DFT results

At the r²SCAN-L level, Cu2HfP2 in P-3m1 shows a DOS within ~0.2 eV of EF of 0.107 states/eV per atom.
At the HSE12s level, Ru2VZr in P4/mmm shows a DOS within ~0.2 eV of EF of 0.422 states/eV per atom, a spin polarization near the Fermi level of 61.15 % and a max. atomic spin moment ms of 2.033 Bohr magnetons.
According to r²SCAN, Sn5SrTe6 in C2/m has an electron effective mass of 0.14 mₑ.
According to sX-LDA, ClHK2O in P2_1/m (uniaxial strain ∥ [001]: +2%) has a calculated VBM–CBM gap of 5.00 eV.
According to r²SCAN, Al4BAs3Sb2 in R3m (at 0.5 GPa) has a lowest optical phonon frequency at Γ (imaginary shown as negative) of 43.16 cm-1.
At the PET-OMAD-S (machine-learned potential) level, vanadium monoboride (VB) in I4_1/amd shows a mean atomic volume of 8.8 Å³ per atom. Experiment gives VB (Cmcm) a volume of 9.43 Å³/atom (diffraction).
At the HSE level, ScTeSe in P1 shows a DOS within ~0.4 eV of EF of 0.267 states/eV per atom.
At the HSE level, Ag3CuSe6Si2 in P1 shows a cell parameter a of 6.606 Å, a b-axis length of 7.047 Å, a lattice constant c of 7.067 Å, a calculated density of 5.292 g/cm³, an average nearest-neighbor distance of 2.367 Å and a shortest bond length from Se to its first coordination sphere of 2.222 Å.
According to r²SCAN+rVV10, LaRh2TiZn in I-4m2 (cell parameters taken from LaTiPt2Zn) has a DOS within ~0.2 eV of EF of 0.662 states/eV per atom.
According to GGA-PBEsol, Cl4Cs2RbTl in I4/mmm has an electron effective mass of 0.69 mₑ.
According to GGA-PBEsol, Ru2Si3 in P63/mmc has a calculated density of 6.517 g/cm³, an average nearest-neighbor distance of 2.401 Å, a cell parameter a of 3.638 Å, a lattice constant c of 12.73 Å and an average Ru-site bond length (8 nearest neighbors) of 2.494 Å. Measurements on Ru2Si3 (orthorhombic Ru2Ge3 type, Pbcn) find a density of 6.96 g/cm³ (X-ray density).
At the GLLB-SC level, barium aluminum niobate (Ba2AlNbO6) in Fm-3m (uniaxial strain ∥ [111]: -2.4%) shows a calculated VBM–CBM gap of 5.26 eV.